Computed values

| crystal | space group | method | cell volume per atom [Å³ per atom] | experimental value |
|---|---|---|---|---|
| ThNiGe2 | Cmcm | r2SCAN | 18.6 | - |
| AuSi | Pnma, no. 62 | r2SCAN | 18.8 | - |
| N3TaTi | Pnma, no. 62 | HSE06 | 9.7 | - |
| Ga2Se3 | P61 | r2SCAN | 25.4 | Ga2Se3 (Cc): volume = 24.56 Å³/atom (diffraction) |
| Ba2Hf7O16 | R-3, no. 148 | r2SCAN | 12.9 | - |
| AsLaNi | P63/mmc, no. 194 | r2SCAN+rVV10 | 20.3 | - |
| Al5CoMn | Cmcm, no. 63 | r2SCAN | 14.1 | - |
| 2D layered perovskite cesium antimony iodide | - | r2SCAN+rVV10 | 45.1 | volume = 45.73 Å³/atom (diffraction) |